Computed values

When ordered PbS₀.₅Se₀.₅ (P-1) (atomic ordering with C2/m symmetry) is calculated with PET-OMat-S (machine-learned potential), the volume is 28.5 Å^3/atom.
We ran PBE+D3(BJ) on ordered Hg₀.₂₅Zn₀.₇₅Se₀.₅Te₀.₅ (Pmm2) (biaxially strained by +1% in the (001) plane) and found that its volume is 27.2 Å^3/atom.
In the lab, unstrained GeO2 (P42/mnm) shows a volume of 9.23 Å³/atom (diffraction). We ran rigid-ion Morse (force field) on rutile GeO2 (P42/mnm) (+2% uniaxial strain along [100]) and found that its volume is 9.5 Å^3/atom.
When Ge4 Ni1 Pt1 Ru2 (Pm) (uniaxial strain ε = +2% along [100]) is calculated with MACE-MPA-0 (machine-learned potential), the volume is 15.3 Å^3/atom.
Measurements on Pd (Fm-3m) find a volume of 14.71 Å³/atom (diffraction). When face-centered cubic palladium is calculated with SCAN, the volume is 14.9 Å^3/atom.
When Al1 Ga1 O3 (R-3) is calculated with GGA-PBEsol, the volume is 9.1 Å^3/atom.
When ordered GaP₀.₂As₀.₄Sb₀.₄ (R3m) (pressure: 6 GPa) is calculated with PET-OMAD-S (machine-learned potential), the volume is 22.4 Å^3/atom.
As measured, unstrained InSb (F-43m) has a volume of 33.85 Å³/atom (diffraction). When indium antimonide-I (biaxially strained by +1% in the (111) plane) is calculated with PET-OMat-S (machine-learned potential), the volume is 37.0 Å^3/atom.
Experimentally, SnO2 (P42/mnm) has a volume of 11.91 Å³/atom (diffraction). We ran r²SCAN on tin dioxide (P4₂/nmc) and found that its volume is 11.4 Å^3/atom.
When ordered Hf₀.₅Zr₀.₅Cl₄ (P2) is calculated with PBE+D3(BJ), the volume is 27.4 Å^3/atom.
When ordered CsSn₂Cl₂.₅Br₂.₅ (Cm) (uniaxial strain ε = +1.2% along [100]) is calculated with GGA-PBE, the volume is 36.2 Å^3/atom.
When La1 N3 O6 (R3m) (biaxially strained by -2.4% in the (0001) plane) is calculated with MACE-MPA-0 (machine-learned potential) (remark: doubtful: it relaxed to a cell whose proportions differ from the given one's by over 8%), the volume is 13.7 Å^3/atom.
When B5 N2 P3 (Imm2) (biaxially strained by +3% in the (010) plane) is calculated with GGA-PBE, the volume is 9.8 Å^3/atom.
When unstrained Ti2N (I41/amd) is measured, the volume is 12.58 Å³/atom (diffraction). When δ′-Ti2N (I41/amd) (-3% biaxial strain in the (001) plane) is calculated with GGA-PBE, the volume is 12.2 Å^3/atom.
When ordered Ge₀.₈Sn₀.₂S₀.₆Te₀.₄ (I4mm) is calculated with LDA, the volume is 22.8 Å^3/atom.
We ran MACE-MPA-0 (machine-learned potential) on ordered CdS₀.₈Se₀.₂ (R3m) and found that its volume is 27.1 Å^3/atom.